compound	symmetry	case	method	remark	result	experiment
HgCdBr₄	P4̄m2	(001) in-plane biaxial strain of -0.75%	GW (G₀W₀@PBE)	-	computed smallest direct gap 3.180 eV	-
Co₆TaGe₆	P6/mmm	under uniaxial strain of +2% in the [11̄00] direction	PBE	-	density of states within about 0.4 eV of the Fermi level 0.785 states/eV per atom; energy relative to the unstrained cell 3.991 meV/atom; uniaxial stress, positive in tension 4.868 GPa	-
CuRh₂Mo₂	I4mm	-	SevenNet-0 (machine-learned potential)	-	energy of formation -0.13 eV/atom	-
TeBr₂	P4₂/mnm	-	r2SCAN+D4	-	volume 42.8 Å³/atom	-
MoVN₂	P4/mmm	lattice parameters set to TiMoN₂ values	PBEsol	-	net moment 0.10 μB/atom	-
CuPt₂Co₆Fe₅	P4mm	-	PBEsol	-	density of states within about 0.4 eV of the Fermi level 0.786 states/eV per atom; spin polarisation near the Fermi level -55.93 %; largest spin moment on one atom 2.721 μB	-
Ga₂AlIn₃N₆	P31m	under uniaxial strain of +1.5% in the [0001] direction	PBEsol	-	volume 13.3 Å³/atom	-
WGeSi	I4mm	+0.75% biaxial strain in the (001) plane	PBE	-	density of states within about 0.2 eV of the Fermi level 0.168 states/eV per atom; mean Fermi velocity 4.678 10⁵ m/s; energy relative to the unstrained cell 2.235 meV/atom; mean in-plane stress, positive in tension 3.199 GPa	-
Ru₂P₃	P6₃/mmc	-	PBEsol	-	density 6.616 g/cm³; mean distance to the nearest neighbour 2.352 Å; lattice constant a 3.652 Å; lattice constant c 12.82 Å; mean distance from the P site to its first shell of neighbours 2.414 Å	-
4H-SiC	-	+3.6% biaxial strain parallel to (0001), zero out-of-plane strain	r2SCAN	-	energy relative to the unstrained cell 47.13 meV/atom; mean in-plane stress, positive in tension 19.28 GPa	-
WHfN₂	P6̄m2	+4.5% biaxial strain parallel to (0001), zero out-of-plane strain	optB88-vdW	-	computed band gap 0.00 eV	-
Lu₂YAlO₆	R32	-	HSE06@PBE	-	computed smallest direct gap 4.973 eV	-
Bi₂Te₃	-	isolated sheet	r2SCAN+D3(BJ)	-	mean electron mass 0.11 m_e	-
wurtzite AlN	P63mc	-	revPBE+D3	without LO-TO splitting	top optical phonon 728 cm-1	AlN (F-43m): highest zone-centre phonon = 646 cm⁻¹ (film, infrared spectroscopic ellipsometry)
W3MoSe12	P4	at 1 GPa	PBE+D3(BJ)	-	change in volume -4.434 %	-
AlYIn₂N₄	P3m1	(0001) in-plane biaxial strain of +2.25%	HSE06@PBE	-	computed smallest direct gap 1.528 eV	-
BiNa₂SbO₆	R3	+1% biaxial strain parallel to (0001), zero out-of-plane strain	PBE	doubtful	hole mass (harmonic mean over directions) 6.088 m_e	-
Ti₃HfSi₄	Pm	-	vdW-DF-cx	-	computed band gap 0.00 eV	-
FeTiBi₂O₆	Amm2	-	r2SCAN	-	volume 14.3 Å³/atom	-
AgLi₂F₄	Cmmm	-	PBEsol	doubtful: it includes the strain energy of another functional's geometry	energy of formation -2.10 eV/atom	-
Ag2MnCrF7	Imma	-	r2SCAN	-	largest spin moment on one atom 4.590 μB	-
Zr2N2O	I4/mmm	-	SevenNet-l3i5 (machine-learned potential)	-	energy of formation -2.06 eV/atom	-
zinc-blende InP	F-43m	-	GFN1-xTB (tight binding)	-	volume 26.7 Å³/atom	volume = 25.03 Å³/atom (diffraction)
GeSiO₄	Cmmm	under uniaxial strain of +2% in the [001] direction	PBEsol	-	energy relative to the unstrained cell 5.092 meV/atom; uniaxial stress, positive in tension 9.410 GPa	-
wurtzite BP	P63mc	-1% biaxial strain in the (0001) plane	GFN1-xTB (tight binding)	-	lowest optical phonon at the zone centre (negative if imaginary) 192.1 cm⁻¹	-
TiZrPb₂O₆	P4mm	-	PBEsol	-	lattice constant a 3.994 Å; lattice constant c 8.413 Å; density 8.036 g/cm³; mean distance to the nearest neighbour 2.066 Å; shortest distance from Ti to its first shell of neighbours 1.776 Å; longest distance from Ti to its first shell of neighbours 1.776 Å	-
Al₂GaSrAs	P3m1	-	PBEsol	-	computed band gap 0.00 eV	-
RuPtO4	Cmmm	-	SevenNet-0 (machine-learned potential)	without LO-TO splitting	top optical phonon 647 cm-1	-
Hf₂CaBaO₆	Pmm2	-	MACE-MPA-0 (machine-learned potential)	-	bulk modulus 144 GPa	-
Li2O	Fm-3m	-2% biaxial strain in the (111) plane	PBE+D3(BJ)	without LO-TO splitting	top optical phonon 581 cm-1	unstrained Li2O (antifluorite, Fm-3m): highest zone-centre phonon = 520 cm⁻¹ (powder, Raman spectroscopy)
NbHfSr₂O₆	P4/mmm	-	PBEsol	-	bulk modulus 182 GPa	-
Al₄AsSb₃	I4̄2m	-	SCAN	without LO-TO splitting	top optical phonon 356 cm-1	-